Q: What does DFT (r2SCAN) give for ZnSiO3 ilmenite (+1.5% uniaxial strain along [1-100])?
A: The theoretical band gap is 4.19 eV.

Q: What does PW91 give for δ-WN (P-6m2)?
A: The volume is 10.4 Å³ per atom.
When it is measured, the volume is 10.23 Å³/atom (diffraction).

Task: estimate the PBE+D3 result for Mg2 S1 Te6 Zn5 (R3m).
Answer: theoretical smallest direct gap 0.670 eV

Task: estimate the DFT-PBEsol result for Bi1 Ga1 S2 Te1 (Imm2).
Answer: formation energy -0.26 eV per atom

Task: estimate the DFT (LDA) result for CdBeSeTe (P3m1).
Answer: volume 24.1 Å³ per atom

Q: What does MACE-MPA-0 (machine-learned potential) give for Ag1 La1 (Pm-3m)?
A: The volume is 28.1 Å³ per atom.
As measured, it has a volume of 26.58 Å³/atom (diffraction).

Q: What does B3LYP give for Li3Sb (Fm-3m) (+2.4% biaxial strain in the (111) plane)?
A: The theoretical band gap is 1.58 eV.
When unstrained Li3Sb (β, Fm-3m) is measured, the band gap is 1.25 eV.

Task: estimate the SevenNet-0 (machine-learned potential) result for S1 Se1 Te1 Zn3 (P3m1).
Answer: formation energy -0.35 eV per atom

Task: estimate the SevenNet-0 (machine-learned potential) result for Ge1 Si1 (Pm) (+0.8% uniaxial strain along [010]).
Answer: volume 22.1 Å³ per atom

Q: What does DFT-PBE give for As1 Ba1 Co2 O8 P1 (R3)?
A: The volume is 13.1 Å³ per atom.

Task: estimate the rSCAN result for CdZnSSe (P3m1).
Answer: theoretical smallest direct gap 1.270 eV
Experiment gives Cd0.5Zn0.5S0.5Se0.5 (wurtzite, P63mc) a band gap of 2.43 eV (film, 300 K, optical transmission).

Task: estimate the WC result for cubic GeTe.
Answer: theoretical band gap 0.31 eV
Experimentally, GeTe (R3m) has an optical gap of 0.8 eV (crystalline, approximate absorption edge, probably Burstein-shifted above the true gap).